With DFT (r2SCAN), we obtain for Nb2In [I4/mmm, no. 139] a density of states within about 0.2 eV of the Fermi level of 0.736 states/eV per atom, a mean Fermi velocity of 3.740 10⁵ m/s, a shear modulus (Hill average) of 72.42 GPa, a Young's modulus (Hill average) of 185.6 GPa, an elastic constant C11 of 214.8 GPa and an elastic constant C12 of 136.7 GPa.

Calculations on marcasite-type RhN2 with r2SCAN+rVV10 yield a density of states within about 0.2 eV of the Fermi level of 0.528 states/eV per atom.

Calculations on TaZn7 [Fm-3m, no. 225] with DFT (r2SCAN) yield a density of states within about 0.2 eV of the Fermi level of 0.251 states/eV per atom.

With r2SCAN+SOC, we obtain for Sr2InBi5 [Cmmm, no. 65] a density of states within about 0.2 eV of the Fermi level of 0.546 states/eV per atom.

With DFT (LDA), we obtain for ReSSe [R3m, no. 160] a density of states within about 0.2 eV of the Fermi level of 0.741 states/eV per atom and a mean Fermi velocity of 3.302 10⁵ m/s.

With DFT (r2SCAN), we obtain for Fe4Co4N [I4/mmm] a density of states within about 0.2 eV of the Fermi level of 0.479 states/eV per atom, a spin polarisation near the Fermi level of -38.71 % and a largest spin moment on one atom of 2.845 μB.

With DFT (PBEsol), we obtain for Sc3Se2S2 [C2/m] (-1% uniaxial strain along [010]) a density of states within about 0.2 eV of the Fermi level of 0.449 states/eV per atom, an energy relative to the unstrained cell of 0.751 meV/atom and a uniaxial stress, positive in tension of -1.030 GPa.

With MS-PBEl, we obtain for NbW2Ge2Si4 [Fmm2, no. 42] (under uniaxial strain of -2.25% in the [010] direction, other dimensions fixed) a density of states within about 0.2 eV of the Fermi level of 0.277 states/eV per atom.

Calculations on CuAu-type NiPt ([001], [100] shear strain component = +4.5%) with DFT (PBEsol) yield a density of states within about 0.2 eV of the Fermi level of 1.607 states/eV per atom, a mean Fermi velocity of 3.040 10⁵ m/s, a spin polarisation near the Fermi level of -35.96 %, a largest spin moment on one atom of 0.617 μB, an energy relative to the unstrained cell of 11.22 meV/atom and a shear stress of 6.099 GPa. Measurements on unstrained Ni0.5Pt0.5 (alloy, Fm-3m) find an ordered moment of 0.28 μB (for Ni, magnetic diffuse neutron scattering).

Calculations on Mo3Re5 [P4/mmm, no. 123] with hybrid DFT (HSE06) yield a density of states within about 0.2 eV of the Fermi level of 0.682 states/eV per atom.

With DFT (r2SCAN), we obtain for BaNbAs2 [P6_3/mmc, no. 194] a density of states within about 0.2 eV of the Fermi level of 0.604 states/eV per atom.

With SCAN, we obtain for HfTiCSi [R3m, no. 160] a density of states within about 0.2 eV of the Fermi level of 0.390 states/eV per atom and a mean Fermi velocity of 5.049 10⁵ m/s.

Calculations on TiPt2Al [P4/mmm, no. 123] (biaxial ε∥ = -2%, (001) plane) with rev-vdW-DF2 yield a density of states within about 0.2 eV of the Fermi level of 0.584 states/eV per atom, a mean Fermi velocity of 4.075 10⁵ m/s and a mean in-plane stress, positive in tension of -4.179 GPa.

With mBEEF, we obtain for Mg4Pt2GaGe [P-6m2] a density of states within about 0.2 eV of the Fermi level of 0.158 states/eV per atom.

With HSEsol, we obtain for Y2Cu2Te [P-6m2, no. 187] a density of states within about 0.2 eV of the Fermi level of 0.451 states/eV per atom.

With hybrid DFT (HSE06), we obtain for CsTmO2 [R-3m, no. 166] (in the RbTmO2 lattice) a density of states within about 0.2 eV of the Fermi level of 0.780 states/eV per atom, a spin polarisation near the Fermi level of -100 % and a largest spin moment on one atom of 1.943 μB.

Calculations on SbP5 [Cm, no. 8] (biaxial ε∥ = -4.5%, (001) plane) with r2SCAN+rVV10 yield a density of states within about 0.2 eV of the Fermi level of 0.186 states/eV per atom.

With DFT (LDA), we obtain for Ba2CuO2Cl2 [I4/mmm, no. 139] a density of states within about 0.2 eV of the Fermi level of 0.132 states/eV per atom.

With mBEEF, we obtain for FePtSi [P6_3/mmc, no. 194] (in the FeNiSi lattice) a density of states within about 0.2 eV of the Fermi level of 0.743 states/eV per atom, a spin polarisation near the Fermi level of -54.39 % and a largest spin moment on one atom of 2.203 μB.

With DFT (r2SCAN), we obtain for La2Au6Al [P-3m1, no. 164] (under uniaxial strain of +1.6% in the [0001] direction, other dimensions fixed) a density of states within about 0.2 eV of the Fermi level of 0.422 states/eV per atom and a uniaxial stress, positive in tension of 2.128 GPa.

Calculations on B19 TiPt [Pmma] with DFT (LDA) yield a density of states within about 0.2 eV of the Fermi level of 1.033 states/eV per atom and a mean Fermi velocity of 3.302 10⁵ m/s.

Calculations on HfNbS3Te [P3m1, no. 156] (uniaxial [1-100] strain of -1.5%) with revTPSS yield a density of states within about 0.2 eV of the Fermi level of 0.562 states/eV per atom.

Calculations on SrCuSe2 [Cmcm, no. 63] (biaxial ε∥ = +2.4%, (001) plane) with DFT (r2SCAN) yield a density of states within about 0.2 eV of the Fermi level of 0.141 states/eV per atom, an energy relative to the unstrained cell of 7.735 meV/atom and a mean in-plane stress, positive in tension of 1.927 GPa.

Calculations on Rh3P2 [P-4m2, no. 115] with MS0 yield a density of states within about 0.2 eV of the Fermi level of 0.459 states/eV per atom.

With N12, we obtain for ZrAgAl [P-62m, no. 189] a density of states within about 0.2 eV of the Fermi level of 0.413 states/eV per atom.

Calculations on ordered Sn0.5Ge0.2Si0.3 [Imm2, no. 44] with optB88-vdW yield a density of states within about 0.2 eV of the Fermi level of 0.100 states/eV per atom.

With vdW-DF2, we obtain for HfSbO4 [C2/m, no. 12] a density of states within about 0.2 eV of the Fermi level of 0.423 states/eV per atom.

With DFT (PBEsol), we obtain for Ti5Mg2 [C2/m, no. 12] (uniaxial [010] strain of +1.5%) a density of states within about 0.2 eV of the Fermi level of 1.292 states/eV per atom, an energy relative to the unstrained cell of 0.513 meV/atom and a uniaxial stress, positive in tension of 0.897 GPa.

Calculations on Ti2VAu [Ama2, no. 40] with hybrid DFT (HSE06) yield a density of states within about 0.2 eV of the Fermi level of 0.587 states/eV per atom, a shear modulus (Hill average) of 97.07 GPa, a Young's modulus (Hill average) of 244.0 GPa, an energy relative to the P42/mmc structure of -23.26 meV/atom, a Poisson's ratio (Hill average) of 0.257 and a longitudinal speed of sound in a polycrystal of 5.685 km/s.

With vdW-DF2, we obtain for In3Ag2Co2Sb3 [P3m1, no. 156] a density of states within about 0.2 eV of the Fermi level of 0.694 states/eV per atom.

Calculations on Ni3Ga [I4/mmm, no. 139] with hybrid DFT (HSE06) yield a density of states within about 0.2 eV of the Fermi level of 0.467 states/eV per atom and a mean Fermi velocity of 4.619 10⁵ m/s.

With DFT (PBEsol), we obtain for Cu7Au2 [P-31m, no. 162] a density of states within about 0.2 eV of the Fermi level of 0.278 states/eV per atom.